First-principles data

Crystal	Space group	System	Functional	Remark	Net magnetic moment [μB/atom]	measured
BrClH4O2V	Cm	-	LDA	not the ground state	0.3	-
F2Mn2OSr2Te2	I4/mmm	-1% uniaxial deformation along [110]	HSE06	-	0.0	-
Pb2MnTeO6	Fm-3m	-	SCAN	not the ground state	0.5	-
quaternary Heusler CoMnNiSn	F-43m	ε_biax = -0.5% in the (001) plane	HISS	-	1.5	unstrained CoMnNiSn (F-43m): saturation moment per atom = 1.2 μB (5 K, magnetisation isotherm to 50 kOe)